Calculated properties

With r²SCAN+rVV10, we obtain for alpha-molybdic anhydride a bulk modulus B_0 of 61 GPa.
Calculations on CdCaRbCl5 (space group C2/c) with r²SCAN+rVV10 yield a modulus of the calcium nuclear quadrupole coupling e²Qq/h of 2.60 MHz, a highest ν_NQR(Ca) of 0.555 MHz, a V_zz(Cd) of -4.33 ×10²¹ V/m² and an asymmetry parameter of the electric field gradient at Cd of 0.98.
Calculations on antimony(V) chloride (space group P63/mmc) with r²SCAN+rVV10 yield a mean atomic volume of 30.6 Å³ per atom. Measurements on it find a volume of 31.50 Å³/atom (diffraction).
With r²SCAN+rVV10 shifted to the HSE06 gap, we obtain for Rb4OICl (space group Cmcm) a theoretical optical absorption onset relative to E_g of 0.64 eV, a direct absorption onset at α = 10 μm⁻¹ of 5.73 eV, a direct contribution to the absorption coefficient at 589 nm of 0.55 per μm and an ideal solar cell efficiency η (thickness L = 0.5 μm, direct absorption) of 12.6 %.
Calculations on PdRbCsSe2 (space group Imm2) with r²SCAN+SOC yield a hole-band spin splitting of 0.00 meV, a valence-band spin-splitting coefficient α of 0.13 eV Å and an energy separation of the spin-split conduction bands of 7 meV.
Calculations on MoCrB3 (space group Cmcm) with r2SCAN yield a V_zz(Mo) of 5.57 ×10²¹ V/m², an asymmetry parameter of the electric field gradient at Mo of 0.46, a modulus of the molybdenum nuclear quadrupole coupling e²Qq/h of 2.97 MHz, a highest ν_NQR(Mo) of 0.857 MHz, a V_zz(Cr) of 2.44 ×10²¹ V/m² and an asymmetry parameter of the electric field gradient at Cr of 0.58.
Calculations on RbAlN4H8 (space group P4/n) with r²SCAN+rVV10 shifted to the HSE06 gap yield a n_⊥c (λ = 589 nm) of 1.67 and a refractive index n_c at 589 nm of 1.65.
With r2SCAN, we obtain for Ir3NiLa2P4 (space group P-4m2) a magnetic moment of 0.10 μB per atom.